Simulation summary

L12 LaPd3 in Pm-3m
functional: PBEsol
e-ph-limited resistivity at 300 K, minimised over current direction: 7.44 micro-ohm cm
maximum-to-minimum directional resistivity ratio: 1.00
phonon-limited electrical resistivity at 77 K from the Ziman formula: 1.42 micro-ohm cm
relative temperature coefficient of the electron-phonon resistivity, d(ln ρ)/dT, at 300 K: 0.348 % per K
Drude scattering time τ at 300 K: 31.4 fs
unscreened plasma energy ħω_p calculated with the PBEsol functional: 4.58 eV

NaCaAs in P4/nmm
functional: r2SCAN+rVV10
average volume per atom: 29.6 Å3/atom

orthorhombic perovskite NaCoF3
functional: r2SCAN+U
max. atomic moment: 2.64 Bohr magnetons
μ_0M_s: 0.00 T
FM stabilisation energy against the most favourable competing order: -30 meV per magnetic atom
measured: ordered moment = 2.89 μB (for Co, at 4 K, by neutron diffraction, on a powder)

Zr3Be3Si2B in P-62m
functional: r2SCAN
resistivity ρ at 300 K: 13.1 micro-ohm cm